At the r2SCAN+rVV10 level, Cs6AuCd [Amm2, No. 38] (remark: the magnetic order is undecided) shows a site magnetic moment (max.) of 0.03 Bohr magnetons, a magnetic polarization J of 0.01 T and an absolute value of the spin polarization at E_F of 13 %.

At the r2SCAN meta-GGA level, Mn2Fe3Al3 [C2/m, No. 12] shows a site magnetic moment (max.) of 2.78 Bohr magnetons, a magnetic polarization J of 1.41 T, an absolute value of the spin polarization at E_F of 15 % and a min(E_non-FM) − E_FM of 54 meV per magnetic atom.

According to r2SCAN+U, h-DyMnO3 (remark: 4f moments left out; the magnetic order is undecided) has a site magnetic moment (max.) of 3.27 Bohr magnetons, a magnetic polarization J of 0.25 T and a min(E_non-FM) − E_FM of -17 meV per magnetic atom.

According to r2SCAN+U, Mg4VO5 [R-3m, No. 166] has a site magnetic moment (max.) of 2.17 Bohr magnetons, a magnetic polarization J of 0.00 T and a min(E_non-FM) − E_FM of -284 meV per magnetic atom.

According to r2SCAN+U, FeSbO4 [I41md, No. 109] has a site magnetic moment (max.) of 4.00 Bohr magnetons, a magnetic polarization J of 0.00 T and a min(E_non-FM) − E_FM of -102 meV per magnetic atom.

According to r2SCAN meta-GGA, Cr2C [Pnnm, No. 58] has a site magnetic moment (max.) of 1.89 Bohr magnetons, a magnetic polarization J of 0.00 T, an absolute value of the spin polarization at E_F of 0.00 % and a min(E_non-FM) − E_FM of -214 meV per magnetic atom.

According to r2SCAN meta-GGA, Li3SrN3 [P1] has a site magnetic moment (max.) of 0.33 Bohr magnetons.

At the r2SCAN meta-GGA level, Fe2Pd [P4/mmm, No. 123] shows a site magnetic moment (max.) of 3.33 Bohr magnetons, a magnetic polarization J of 1.86 T, an absolute value of the spin polarization at E_F of 59 % and a min(E_non-FM) − E_FM of 48 meV per magnetic atom.

At the r2SCAN meta-GGA level, Co3Ge2As [P-62m] (remark: the magnetic order is undecided) shows a site magnetic moment (max.) of 0.23 Bohr magnetons, a magnetic polarization J of 0.00 T, an absolute value of the spin polarization at E_F of 0.00 % and a min(E_non-FM) − E_FM of -3 meV per magnetic atom.

At the r2SCAN meta-GGA level, TiMnFeAl [F-43m, No. 216] shows a site magnetic moment (max.) of 3.27 Bohr magnetons, a magnetic polarization J of 0.87 T, an absolute value of the spin polarization at E_F of 15 % and a min(E_non-FM) − E_FM of 126.9 meV per magnetic atom.

At the r2SCAN meta-GGA level, Ba8Pb2Sn3Sb3O24 [Pm-3m, No. 221] (remark: the magnetic order is undecided) shows a site magnetic moment (max.) of 0.08 Bohr magnetons, a magnetic polarization J of 0.01 T and an absolute value of the spin polarization at E_F of 8 %.

At the r2SCAN meta-GGA level, SmMnSbO [P4/nmm, No. 129] (remark: 4f moments left out) shows a site magnetic moment (max.) of 4.02 Bohr magnetons, a magnetic polarization J of 0.00 T and a min(E_non-FM) − E_FM of -346 meV per magnetic atom.

At the r2SCAN+U level, CuNb2O6 [Pbcn, No. 60] (remark: the magnetic order is undecided) shows a site magnetic moment (max.) of 0.75 Bohr magnetons, a magnetic polarization J of 0.11 T and a min(E_non-FM) − E_FM of 0.0 meV per magnetic atom.

According to r2SCAN+U, GaHfMo3O8 [P63mc] has a site magnetic moment (max.) of 1.61 Bohr magnetons and a magnetic polarization J of 0.00 T.

According to r2SCAN+U, monoclinic NiWO4 has a site magnetic moment (max.) of 1.70 Bohr magnetons, a magnetic polarization J of 0.00 T and a min(E_non-FM) − E_FM of -8 meV per magnetic atom. Experimentally, it has an ordered moment of 2.25 μB (single crystal, for Ni, single-crystal neutron diffraction).

At the r2SCAN meta-GGA level, LiTiAu6 [Fm-3m, No. 225] shows a site magnetic moment (max.) of 1.35 Bohr magnetons, a magnetic polarization J of 0.18 T, an absolute value of the spin polarization at E_F of 34 % and a min(E_non-FM) − E_FM of 62.2 meV per magnetic atom.